Calculated properties

Formula & Space group & System & experiment & Method & Remark & Result \\
\hline
CrFePt2 & No. 119 & - & - & PET-OMat-S (machine-learned potential) & - & softest optical mode frequency at q = 0 (negative if unstable) 144.7 cm⁻¹ \\
PbHOBr & P6$_3$mc, #186 & - & - & GGA-PBEsol & - & softest optical mode frequency at q = 0 (negative if unstable) 27.69 cm⁻¹ \\
CuAgGeS$_2$Te & Cm, #8 & +3% biaxial strain in the (010) plane & - & GGA-PBEsol & - & mean atomic volume 23 Å3/atom \\
CuAl2AsSe2 & I-4m2 & - & - & r²SCAN & - & calculated smallest valence-to-conduction band gap at the same k-point 1.148 eV \\
Rh$_2$CuGa & Fm$\bar{3}$m, #225 & - & - & r²SCAN & - & softest optical mode frequency at q = 0 (negative if unstable) 176.0 cm⁻¹ \\
K$_2$LiSb & F$\bar{4}$3m, #216 & - & - & vdW-DF-cx & - & mean atomic volume 30 Å3/atom \\
MgIn$_2$Cl$_4$ & C2/m, #12 & - & - & r²SCAN+rVV10 & - & calculated smallest valence-to-conduction band gap at the same k-point 2.836 eV \\
BaPtGe$_3$ & I4mm, #107 & - & - & HSE06 & - & softest optical mode frequency at q = 0 (negative if unstable) 96.22 cm⁻¹ \\
NbTiC & P4/nmm, #129 & - & - & PET-MAD-S 1.6 (machine-learned potential) & - & mean atomic volume 13 Å3/atom \\
indium antimony telluride & Immm, #71 & at 1.5 GPa & - & PET-OMat-S (machine-learned potential) & - & softest optical mode frequency at q = 0 (negative if unstable) 32.18 cm⁻¹ \\
GeSi$_8$C & R3m, #160 & - & - & HSE12s & - & calculated E$_{gap}$ 0.0 eV \\
CaPdCuGe$_2$ & I$\bar{4}$m2, #119 & - & - & HSE06 & doubtful: it includes the strain energy of another functional's geometry & formation energy per atom -0.6 eV/atom \\
tetragonal monostrontium ruthenate & I4/mcm, #140 & - & SrRuO3 (Pnma): ordered moment 1.4 μB (for Ru, neutron powder diffraction) & HSE06 & - & electronic DOS in a window of about ±0.2 eV centered on the Fermi energy 0.176 states/eV per atom; spin polarization P close to the Fermi level -99.98 %; largest local magnetic moment (spin contribution) 1.257 Bohr magnetons \\
RbOsF$_6$ & R$\bar{3}$m, #166 & - & - & r²SCAN & doubtful & hole effective mass m$_h$* harmonically averaged over directions 6.681 m₀ \\
indium(III) arsenate & I4$_1$/amd, #141 & - & - & r²SCAN & - & mean atomic volume 12 Å3/atom \\
lanthanum scandium oxide & P$\bar{6}$m2, #187 & - & - & GGA-PBEsol & - & bulk modulus 117 GPa \\